cubic perovskite KTaO3, uniaxial strain ∥ [111]: -4.5% by DFT-r2SCAN (remark: without LO-TO splitting) => highest-frequency Γ mode without LO–TO splitting 573 cm^-1 [lab value: unstrained KTaO3 (cubic perovskite, Pm-3m): highest zone-centre phonon 838 cm⁻¹ (232 K, infrared reflectance)]
TiSi6C7 (R3m, No. 160) by DFT-PBEsol => effective mass of electrons 1.10 m_e
ScGa2AlN4 (P-42m) by DFT-PBE => a-axis length 4.622 Å, lattice parameter c 4.557 Å, mass density 4.560 g/cm³, mean NN distance 1.958 Å
ZnSnN2 (P3m1) by DFT (LDA) => ΔHf -0.26 eV/atom
W4Ge3Si5 (Cm, No. 8) by revPBE (remark: doubtful: it includes the strain energy of another functional's geometry) => ΔHf -0.13 eV/atom
TaSi4C5 (Imm2, No. 44) by DFT-r2SCAN (remark: doubtful: it includes the strain energy of another functional's geometry) => ΔHf -0.13 eV/atom
AlB3N4 (Pmm2, No. 25) by DFT-HSE06 => calculated electronic band gap 3.99 eV
Ga4PN3 (P-43m, No. 215), P = 10 GPa by DFT-PBE => lowest Γ-point phonon frequency excluding acoustic modes (imaginary reported as negative) 146.2 cm^-1
Mg2GeSiN4 (Pc), +3.6% uniaxial strain along [100] by DFT-PBE => calculated electronic band gap 3.36 eV
bcc Cu by DFT-PBE => average DOS within approximately ±0.2 eV of the Fermi level 0.315 states/eV per atom, Fermi velocity averaged over the Fermi surface 10.79 10⁵ m/s, energy per atom referenced to the I4/mmm structure 2.57 meV/atom
RuNi (R-3m, No. 166), biaxially strained by +3% in the (0001) plane by LAK => average volume per atom 13.3 Å^3/atom
rock-salt LiCl (Fm-3m) by DFT-PBE => average volume per atom 17.0 Å^3/atom [lab value: volume 17.00 Å³/atom (diffraction)]
Ga3PSb2 (C222, No. 21) by DFT-PBE => mass density 5.017 g/cm³, mean NN distance 2.521 Å, a-axis length 5.972 Å, b-axis lattice constant 17.89 Å, lattice parameter c 5.993 Å
TiTaAl4 (Amm2, No. 38) by DFT-r2SCAN => average volume per atom 15.8 Å^3/atom
GeSi3 (Fmm2, No. 42), biaxially strained by -1% in the (100) plane by DFT (LDA) => strain-induced change in total energy 2.348 meV/atom, mean in-plane stress σ∥ (positive = tensile) -1.781 GPa
cubic SnO2 (Pa-3, No. 205) by PBE0@PBE => calculated electronic band gap 3.11 eV [lab value: SnO2 (rutile, P42/mnm): band gap 3.59 eV]
Zr2TiN3 (P-3m1, No. 164) by DFT-PBEsol => ΔHf -1.89 eV/atom
Ta3Nb3CN2 (P3m1) by MACE-MPA-0 (machine-learned potential) => lowest Γ-point phonon frequency excluding acoustic modes (imaginary reported as negative) 33.73 cm^-1
NiAs-type TiS by DFT-PBEsol => average DOS within approximately ±0.2 eV of the Fermi level 0.618 states/eV per atom, Fermi velocity averaged over the Fermi surface 2.686 10⁵ m/s
Ti2AgCu (P4mm, No. 99) by DFT-PBE => a-axis length 3.195 Å, lattice parameter c 6.202 Å, mass density 7.005 g/cm³, mean NN distance 2.703 Å, shortest Ti nearest-neighbour distance 2.646 Å, d_max from Ti to its first coordination shell 3.306 Å
In3P2As (P3m1, No. 156), +1.5% biaxial (0001) strain at constant perpendicular cell length by HSE06@PBE => calculated lowest direct bandgap 0.882 eV
GaAlPAs (Pmm2, No. 25) by WC => reciprocal of the direction-averaged inverse hole effective mass 0.215 m_e
NiTi2 (Fm-3m, No. 225) by PET-OMat-S (machine-learned potential) => ΔHf 0.05 eV/atom [lab value: NiTi2 (Fd-3m): formation enthalpy -80.4 kJ/mol (298 K)]
CdS (P63/mmc) by PBE+D3 => average volume per atom 20.4 Å^3/atom [lab value: CdS (F-43m): volume 24.81 Å³/atom (diffraction)]
SnZnSSe, 2D slab, uniaxially strained in-plane by -1%, normal to a shortest lattice vector by PW91 (remark: doubtful) => IP 4.94 eV
In4GaAlN6 (Cm, No. 8), uniaxial strain ∥ [100]: -3.6% by DFT-PBEsol => effective mass of electrons 0.08 m_e
Pb6S5Se (P-6m2, No. 187) by DFT-PBEsol => lowest Γ-point phonon frequency excluding acoustic modes (imaginary reported as negative) 22.19 cm^-1
WMoO6 (P4mm, No. 99), biaxially strained by +0.75% in the (001) plane by PET-MAD-S 1.6 (machine-learned potential) (remark: without LO-TO splitting) => highest-frequency Γ mode without LO–TO splitting 968 cm^-1
Pb2SnTi3O9 (P-3m1, No. 164) by DFT-PBEsol (remark: without LO-TO splitting) => highest-frequency Γ mode without LO–TO splitting 786 cm^-1
WMo3S6Se2 (Cm, No. 8) by r2SCAN+D3(BJ) => average volume per atom 18.5 Å^3/atom
Fe2Pt3PdNi2 (Pmm2, No. 25), -2.4% strain along [001], no Poisson relaxation by MACE-MPA-0 (machine-learned potential) => strain-induced change in total energy 7.531 meV/atom, σ (uniaxial, tension positive) -7.429 GPa
Cu2PbTiO4 (I-4m2, No. 119), P = 10 GPa by DFT-PBEsol (remark: doubtful) => average DOS within approximately ±0.2 eV of the Fermi level 0.258 states/eV per atom